DFT results

PtN$_{2}$O$_{2}$ (R$\bar{3}$m, No. 166) (under uniaxial strain of -2.4% in the [1$\bar{1}$00] direction) was studied in r²SCAN+D3(BJ), where its unit-cell parameter a equals 3.094 Å, its density ρ equals 6.360 g/cm^3, its average nearest-neighbor distance ⟨d$_{NN}$⟩ equals 1.657 Å, its shortest Pt nearest-neighbour distance equals 2.024 Å, its distance from Pt to its farthest first-shell neighbor equals 2.037 Å and its mean transverse normal strain equals 0.783 %. Within DFT (r2SCAN), andalusite (Al$_{2}$SiO$_{5}$) (4 GPa) is found to have a unit-cell parameter a of 7.698 Å, a cell length b of 7.833 Å, a unit cell dimension c of 5.529 Å, a density ρ of 3.229 g/cm^3, an average nearest-neighbor distance ⟨d$_{NN}$⟩ of 1.693 Å and a shortest Al nearest-neighbour distance of 1.802 Å. Experiment gives Al2SiO5 (andalusite, Pnnm) at ambient pressure a density of 3.2 g/cm³. Experiment gives Al2SiO5 (Pnnm) a = 7.799, b = 7.905, c = 5.559 Å (295 K, diffraction, on the paper's own axes).